## Bi$_{2}$Te$_{3}$ in R$\bar{3}$m, No. 166, 2D sheet, 1 layer
DFT (LDA) results
CBM depth below vacuum: 4.65 eV
measured: Bi2Te3 (R-3m): electron affinity 5.2 eV

## B2NP in R3m, (11-20) surface, 7.2 Å film
vdW-DF-cx results
CBM depth below vacuum: 4.89 eV

## CdI2-type HfSe$_{2}$, 2D sheet, 3 layers
DFT-PBEsol results
CBM depth below vacuum: 5.19 eV

## Si, (001) facet, 10.9 Å film, hydrogen-capped
DFT-PBEsol results
CBM depth below vacuum: 3.90 eV

## Hg$_{2}$AsI in R3m, No. 160, (11$\bar{2}$0) facet, 4.4 Å film
DFT (r2SCAN) results
CBM depth below vacuum: 3.37 eV

## In3PAs2 in Imm2, (100) surface, 6.4 Å film
DFT-PBEsol results
CBM depth below vacuum: 4.60 eV

## LuN in Fm-3m, (110) surface, 10.1 Å film
rev-vdW-DF2 results
CBM depth below vacuum: 2.77 eV

## In$_{2}$AlP$_{3}$ in Imm2, No. 44, (010) facet, 18.2 Å film
RPBE results
CBM depth below vacuum: 3.88 eV

## GeSiO4 in Cmmm, (100) surface, 9.2 Å film
PBE0@PBE results
CBM depth below vacuum: 4.17 eV

## Sn2S3Se in Pm, sheet, 4 layers
PBE+D3(BJ) results
remark: doubtful
CBM depth below vacuum: 5.55 eV

## HfO2 in P-3m1, sheet, 1 layer
DFT (LDA) results
CBM depth below vacuum: 3.35 eV
measured: HfO2 (phase not stated): electron affinity 2.5 eV

## BeSiP2, (11-20) film, about 11 Å thick (on the ordered crystal's own axes), with As for the outermost P
DFT-PBEsol results
CBM depth below vacuum: 5.03 eV

## wurtzite MgTe, (10$\bar{1}$0) facet, 15.8 Å film
DFT (LDA) results
CBM depth below vacuum: 3.87 eV

## TaNSe in P2$_{1}$/c, No. 14, (010) facet, 8.6 Å film
DFT (LDA) results
CBM depth below vacuum: 6.04 eV

## InGaZnO$_{4}$ in R3m, No. 160, (11$\bar{2}$0) facet, 5.0 Å film
DFT-PBE results
CBM depth below vacuum: 4.75 eV

## BiSbSeTe$_{2}$ in R3m, No. 160, 2D sheet, 2 layers
PBE+D4 results
remark: doubtful
CBM depth below vacuum: 4.55 eV

## CuPt-ordered In2PAs in R3m, (11-20) surface, 8.5 Å film
PBE+D3 results
CBM depth below vacuum: 3.94 eV

## ZnSe, (110) facet, 14.2 Å film
DFT-PBE results
CBM depth below vacuum: 4.10 eV
measured: electron affinity 4.12 eV ((110) face, photoemission ionisation energy minus band gap)

## ordered Ga$_{0.75}$Al$_{0.25}$N in Cm, No. 8, (010) facet, 4.8 Å film
DFT (r2SCAN) results
CBM depth below vacuum: 3.98 eV

## LiO$_{4}$I in I4$_{1}$/a, No. 88, 2D sheet, 3 layers
PBE+D3(BJ) results
CBM depth below vacuum: 6.70 eV

## ordered Mg$_{0.5}$Zn$_{0.5}$O in P3m1, No. 156, (11$\bar{2}$0) facet, 6.6 Å film
HSE06@PBE results
CBM depth below vacuum: 3.39 eV

## α-quartz GeO2 in P3221, (0001) surface, 9.5 Å film
PBE+D3(BJ) results
CBM depth below vacuum: 4.87 eV

## SiO$_{2}$, (0001)-oriented slab, about 7 Å thick, with Se for the outermost O
PBE+D3(BJ) results
CBM depth below vacuum: 4.03 eV

## ordered Ga$_{0.5}$Al$_{0.5}$N in P3m1, No. 156, (11$\bar{2}$0) facet, 9.5 Å film
DFT (LDA) results
CBM depth below vacuum: 3.89 eV